Calculated properties

crystal  space group  experiment  method  result
ScTaCo2Bi2  I-42d  -  r2SCAN  calculated density 11.16 g/cm3; energy relative to the most stable decomposition products 125 meV per atom; cohesive energy 4.56 eV per atom
SnBi3Ba4O12  R-3  -  r2SCAN+rVV10  net magnetic moment μ 0.0 μ_B/atom
Be2Ni3Si2  R-3m  -  r2SCAN  electrical resistivity of a square nanowire 8 nm wide at 300 K (r2SCAN) 19.9 μΩ·cm
AlSi4As  Pmn21  -  r2SCAN  atomic volume 21 Å3/atom
V2ZrCrO6  Ibca  -  r2SCAN  calculated density 5.13 g/cm3; energy relative to the most stable decomposition products 108 meV per atom; cohesive energy 6.30 eV per atom
orthorhombic Ta2Bi2SrO9  Cmc2_1  volume = 13.65 Å³/atom (diffraction)  HSE06  atomic volume 14 Å3/atom
Al5In3O12  Ia-3d  -  HSE06  calculated minimum vertical gap between the valence and conduction bands 4.29 eV
InSb2O6  P-31m  -  r2SCAN+rVV10  shear modulus of elasticity 63 GPa; elastic modulus (E) 165 GPa